Formula  Symmetry  System  Theory  Remark  Result  expt.
MgY3Al2 intermetallic  P4/mmm  -  r2SCAN+rVV10  -  near-Fermi-level density of states (DOS, window half-width ≈ 0.2 eV) 0.488 states/eV per atom  -
LiVPtHg  F-43m  on the lattice of LiVPtZn  HSE06 hybrid DFT  -  calculated electronic band gap 0.9 eV  -
ZnRhTe (zinc rhodium telluride)  F-43m  -  LDA+SOC  -  average electron speed at the Fermi level 5.883 10⁵ m/s  -
Hf2SnS4Se2  P3m1  at 1 GPa  HSE06+D3  -  lattice parameter along the a axis 3.657 angstrom; c-axis length 17.89 angstrom; calculated density 6.106 g/cc; average nearest-neighbor distance ⟨dNN⟩ 2.566 angstrom; smallest first-neighbour distance of sulfur 2.526 angstrom; maximum distance from S to its first-shell neighbors 2.561 angstrom  -
Mg2SiS4  P-3m1  -1% uniaxial strain along [11-20]  HSE06 hybrid DFT  -  lattice parameter along the a axis 7.370 angstrom; c-axis length 5.945 angstrom; calculated density 2.452 g/cc; average nearest-neighbor distance ⟨dNN⟩ 2.257 angstrom; smallest first-neighbour distance of magnesium 2.550 angstrom; maximum distance from Mg to its first-shell neighbors 2.720 angstrom  -
Ta5VCo10 intermetallic  Immm  +1.5% biaxial strain in the (001) plane  DFT (PBEsol)  doubtful  strain energy per atom 5.924 meV/atom  -
Mn2Fe2PtNi3 intermetallic  I4mm  -  DFT (PBEsol)  -  lattice parameter along the a axis 3.549 angstrom; c-axis length 14.42 angstrom; calculated density 10.84 g/cc; average nearest-neighbor distance ⟨dNN⟩ 2.487 angstrom  -
Ta4IrRhCo2 intermetallic  Amm2  on the lattice of Zr4IrRhCo2  DFT (PBEsol)  -  average nearest-neighbor distance ⟨dNN⟩ 2.698 angstrom; mean distance between the Ta site and its first-shell neighbors 2.884 angstrom  -
scheelite ScVO4  -  -  AM05  -  calculated minimum direct energy gap 2.486 eV  ScVO4 (I41/amd): optical gap 3.49 eV (77 K, lowest band of the luminescence excitation spectrum)
Co5Al  P-62m  +2% biaxial strain in the (0001) plane, other dimensions held  MS-PBEl  -  magnetization M 1.3 μB per atom  -
Mn3Zn11 intermetallic  Immm  -3% biaxial strain in the (001) plane  DFT (PBEsol)  -  lattice parameter along the a axis 2.576 angstrom; b 11.29 angstrom; c-axis length 12.86 angstrom; calculated density 7.848 g/cc; average nearest-neighbor distance ⟨dNN⟩ 2.485 angstrom; smallest first-neighbour distance of zinc 2.426 angstrom  -
FePdNi intermetallic  I4mm  -  r2SCAN meta-GGA  -  structural energy difference relative to the C2/m form 13.57 meV/atom; Poisson's ratio (Voigt–Reuss–Hill average) 0.344; longitudinal sound velocity vl (polycrystalline) 5.331 km/s; polycrystalline transverse sound velocity 2.603 km/s; θD^el 374.0 K  -